DFT results

ZnTiO3 [P-1]
functional: GGA-PBEsol
atomic volume: 14.1 A^3/atom

Ga₇P₄Sb₃ [R3m, #160]
functional: N12-SX
calculated lowest direct bandgap: 0.402 eV

ScInCO [R3̄m, #166]
functional: LDA
remark: doubtful: it includes the strain energy of another functional's geometry
E_f: -1.23 eV per atom

PtPd₃ [P6̄m2, #187]
functional: HISS
remark: doubtful: it includes the strain energy of another functional's geometry
energy relative to the Pm3̄m phase: 21.54 meV atom⁻¹

Ta₂WTiC₄ [Cmmm, #65]
functional: GGA-PBEsol
atomic volume: 10.5 A^3/atom

Ru2CuAl [P4/mmm]
functional: PET-OMAD-S (machine-learned potential)
atomic volume: 12.8 A^3/atom

AsGaO₂S [P4mm, #99]
functional: MACE-MPA-0 (machine-learned potential)
E_f: -1.05 eV per atom

TaTiPd₂ [P4mm, #99]
functional: r²SCAN
calculated VBM–CBM gap: 0.00 eV

CrWMo₂Pt₈ [I4/mmm, #139]
functional: TPSS
remark: doubtful: it includes the strain energy of another functional's geometry
E_f: -0.30 eV per atom

wurtzite-kesterite copper zinc silicon sulfide, +2.4% biaxial (100) strain at constant perpendicular cell length
functional: r2SCAN+D3(BJ)
E(ε) − E(0): 12.10 meV atom⁻¹
half-trace of the in-plane stress tensor (compression negative): 4.344 GPa

Ag2PbCdCl6 [R3]
functional: LDA
remark: without LO-TO splitting
highest optical phonon frequency at Γ: 266 cm^-1

SrAlGaS₄ [I222, #23]
functional: r²SCAN
highest Gamma-point phonon wavenumber of the calculated cell: 476.2 cm^-1
ΔE_mix vs. I422 SrAl₂S₄ and I422 SrGa₂S₄: 1.291 meV atom⁻¹

InAlNSb [P3m1]
functional: PET-OMat-S (machine-learned potential)
Voigt–Reuss–Hill shear modulus: 18.79 GPa
isotropic Young's modulus in the Voigt–Reuss–Hill (VRH) scheme: 51.40 GPa
elastic tensor component C11: 86.69 GPa
elastic tensor component C12: 58.67 GPa
elastic tensor component C13: 40.69 GPa
elastic tensor component C33: 130.6 GPa

Mn6InGaC2 [Fm-3m], +2% uniaxial strain along [001]
functional: AM05
net spin moment: 1.60 Bohr magnetons per atom

Ba₅PbSr₂Ta₄O₁₈ [P6̄, #174]
functional: SevenNet-0 (machine-learned potential)
atomic volume: 16.9 A^3/atom

2H-WS2 [P63/mmc]
functional: HSE06+D3(BJ)
calculated VBM–CBM gap: 1.56 eV
experiment: band gap 1.35 eV (2H, bulk)

Ba₂CoO₃ [Immm, #71]
functional: r²SCAN
electronic density of states near the Fermi level (within about 0.4 eV): 0.300 states/eV per atom
DOS spin polarization near EF: -63.94 %
highest Gamma-point phonon wavenumber of the calculated cell: 497.4 cm^-1
largest local spin magnetic moment μ_spin: 1.385 Bohr magnetons

Ta₂AuMg [P4/mmm, #123]
functional: PET-OMat-S (machine-learned potential)
E_f: 0.18 eV per atom

LaIr₂B₂N [I4/mmm, #139], uniaxially strained by +1.6% along [001], zero transverse strain
functional: GGA-PBEsol
calculated VBM–CBM gap: 0.00 eV

CsLiSnBr₄Cl₂ [C2, #5], (001) in-plane biaxial strain of -1%
functional: GGA-PBEsol
E(ε) − E(0): 0.484 meV atom⁻¹
half-trace of the in-plane stress tensor (compression negative): -0.226 GPa

BaLaZn₂Si₂ [P3̄m1, #164], (0001) in-plane biaxial strain of -1%
functional: r²SCAN
a-axis lattice constant: 4.229 angstrom
c: 9.401 angstrom
mass density: 5.283 g cm⁻³
average nearest-neighbor distance: 2.757 angstrom
shortest center-to-vertex distance in the La coordination polyhedron: 3.242 angstrom
d_max from La to its first coordination shell: 3.250 angstrom

ordered Ga₀.₄Al₀.₆P₀.₄As₀.₆ [R3m, #160]
functional: r²SCAN
harmonic average of the effective mass of holes over crystal directions: 0.245 m_0

InSbS3 [C2/m], +0.5% biaxial strain in the (100) plane
functional: HSE06+D3(BJ)
atomic volume: 23.3 A^3/atom

Sc₂RuIn [P4/mmm, #123]
functional: r²SCAN
mass density: 6.556 g cm⁻³
average nearest-neighbor distance: 2.858 angstrom
a-axis lattice constant: 3.280 angstrom
c: 7.201 angstrom
average Ru-site bond length (8 nearest neighbors): 2.772 angstrom
experiment: a = 3.303, c = 7.052 Å (293 K, diffraction)

Y₅InN₆ [P2/m, #10], (010) in-plane biaxial strain of +0.8%
functional: GGA-PBEsol
lowest zone-centre optic mode frequency (negative when imaginary): 81.11 cm^-1

CaCdBr₂ [R3̄m, #166]
functional: PET-OMat-S (machine-learned potential)
remark: doubtful: it relaxed to a cell whose proportions differ from the given one's by over 8%; without LO-TO splitting
highest optical phonon frequency at Γ: 227 cm^-1

MgHfGeO5 [Cmc21]
functional: DD-r2SCANH
calculated VBM–CBM gap: 6.90 eV

HfAg₅ [P4/mmm, #123]
functional: r²SCAN
E_f: 0.04 eV per atom

FeGa₂Te₄ [P4̄2m, #111], under uniaxial strain of -2.4% in the [001] direction
functional: GGA-PBEsol
remark: not the ground state
lowest zone-centre optic mode frequency (negative when imaginary): 51.08 cm^-1

LiScPb₂O₆ [R3, #146], under uniaxial strain of +1.6% in the [112̄0] direction
functional: GGA-PBEsol
remark: doubtful
εs: 19.1

LaRh₂Zn₃ [P6/mmm, #191], under uniaxial strain of -1% in the [11̄00] direction
functional: HISS
atomic volume: 17.6 A^3/atom

In2AlGa3N6 [P1]
functional: GFN1-xTB (tight binding)
bulk modulus B: 92 GPa